formula, space group, case, method, cell volume per atom [Å^3/atom], experimental value
cubic Cs2AgBiCl6, -, -2.4% (001) biaxial strain, DFT-r2SCAN, 31, "unstrained Cs2AgBiCl6 (Fm-3m): volume 31.43 Å³/atom (293 K, diffraction)"
SrAlSiN3, No. 4, -, PET-OMAD-S (machine-learned potential), 12, -
BaNi3Cu2, No. 191, -, rev-vdW-DF2, 15, -
GeSi10C, No. 156, -1% (0001) biaxial strain, DFT (LDA), 18, -
Ca2MgNP, No. 123, -, SCAN+rVV10, 19, -
Sc6NiPd2Zn3, Cmmm, -, DFT-r2SCAN, 18, -
In4LiI5, No. 166, -, BEEF-vdW, 42, -
Sr2Mn2OSe2F2, No. 139, at 12 GPa, PET-OMat-S (machine-learned potential), 16, -